DFT results

We ran SCAN on LiMgSn in F-43m, #216 and found that its calculated band gap Eg is 0.00 eV.
When Lu4IrAuAg2 in R-3m (-3.6% uniaxial strain along [0001]) is calculated with revPBE, the calculated band gap Eg is 0.00 eV.
When ordered Na0.25Rb0.75H in Pmmm, #47 (Pmmm order) is calculated with r2SCAN, the calculated band gap Eg is 2.83 eV.
When cubic boron nitride (-1.2% uniaxial strain along [110]) is calculated with HSE06, the calculated band gap Eg is 5.81 eV. In the lab, unstrained BN (zinc blende, F-43m) shows a band gap of 6.2 eV (soft x-ray emission spectroscopy).
We ran r2SCAN on LaCrTeO6 in P-31c and found that its calculated band gap Eg is 2.54 eV.
We ran HSEsol on Ti3Si3N8 in P-6 and found that its calculated band gap Eg is 2.97 eV.
We ran PBEsol on CsGe2I6Rb in P4/mmm, #123 (at 2 GPa) and found that its calculated band gap Eg is 0.00 eV.
We ran PBEsol on Al3C4Ti2 in P63/mmc, #194 (on the lattice of Hf2Al3C4) and found that its calculated band gap Eg is 0.00 eV.
When AlGa2P3 in P3m1, #156 is calculated with HSE06@PBE, the calculated band gap Eg is 2.32 eV.
When Al2CaHfO6 in P4/mmm, #123 is calculated with HSEsol, the calculated band gap Eg is 3.57 eV.
We ran rVV10 on ReS2Se2Sn in Cm, #8 and found that its calculated band gap Eg is 0.00 eV.
We ran r2SCAN on CoNi2RuSi8 in R3m, #160 and found that its calculated band gap Eg is 0.00 eV.
We ran PBE on strontium stannate (SrSnO3) in P4/mbm, #127 (+1.6% biaxial strain in the (001) plane, other dimensions held) and found that its calculated band gap Eg is 1.07 eV. Experimentally, unstrained SrSnO3 (perovskite, Pnma) has an optical gap of 4.06 eV.
We ran GLLB-SC on ordered ZnS0.5Se0.5 in F-43m, #216 and found that its calculated band gap Eg is 2.54 eV.
When epsilon-iron monosilicide in P213, #198 (+2% biaxial strain in the (111) plane) is calculated with r²SCAN+rVV10, the calculated band gap Eg is 0.30 eV. In the lab, unstrained FeSi (cubic B20, P213) shows a band gap of 0.07 eV (single crystal, 10 K, infrared reflectivity with Kramers-Kronig analysis).
We ran PBE on Al3As3Mn6Zr in P-6m2, #187 and found that its calculated band gap Eg is 0.00 eV.
When Al2Cl9Ga in P-3m1, #164 is calculated with PBE, the calculated band gap Eg is 0.00 eV.
When TaMo2SnSe3S5 in P3m1 is calculated with PBE+D3(BJ), the calculated band gap Eg is 0.00 eV.
We ran PBE0@PBE on InN2Y in P-4m2, #115 and found that its calculated band gap Eg is 2.16 eV.
We ran PBEsol+D3(BJ) on Al2AsO8P in I-4, #82 and found that its calculated band gap Eg is 4.72 eV.
When Ga4InN6Y in Cm, #8 (+3.6% biaxial strain in the (010) plane) is calculated with HSE06@PBE, the calculated band gap Eg is 2.06 eV.
We ran r2SCAN on LiNbO3-type lithium tantalate and found that its calculated band gap Eg is 4.30 eV. In experiments on LiTaO3 (R3c), the band gap is 4.7 eV.
When ordered AlSb0.25As0.75 in P-43m, #215 (+1.5% biaxial strain in the (001) plane) is calculated with PBE0, the calculated band gap Eg is 2.00 eV.
When tellurium tetrafluoride (TeF4) in P212121, #19 is calculated with PBEsol+D3(BJ), the calculated band gap Eg is 3.75 eV.
We ran WC on γ-copper iodide in F-43m, #216 (at 8 GPa) and found that its calculated band gap Eg is 1.36 eV. Experiment gives CuI (sphalerite, F-43m) at ambient pressure a band gap of 2.95 eV (298 K, direct).
We ran LDA on ordered Hf0.5Zr0.5O2 in P-4m2, #115 (+1.5% shear strain between [001] and [110]) and found that its calculated band gap Eg is 4.17 eV.
When AsLi2PS6 in Cm, #8 (+1% biaxial strain in the (100) plane) is calculated with GLLB-SC, the calculated band gap Eg is 2.83 eV.
We ran HSE06@PBE on cesium lead trichloride (CsPbCl3) in R3m, #160 and found that its calculated band gap Eg is 2.49 eV.
We ran HSE06@PBE on SiC in Amm2 and found that its calculated band gap Eg is 1.11 eV. Experimentally, SiC (4H, P63mc) has a band gap of 3.26 eV (below 5 K).
When ZnCdGa4O8 in F-43m (at 5 GPa) is calculated with HSE06@PBE, the calculated band gap Eg is 3.78 eV.
When CoCu2 in Fm-3m, #225 is calculated with WC, the calculated band gap Eg is 0.00 eV.
When cadmium metastannate (CdSnO3) in R32, #155 is calculated with PBEsol, the calculated band gap Eg is 0.49 eV. As measured, CdSnO3 (Pnma) has an optical gap of 3.0 eV (at an unstated temperature).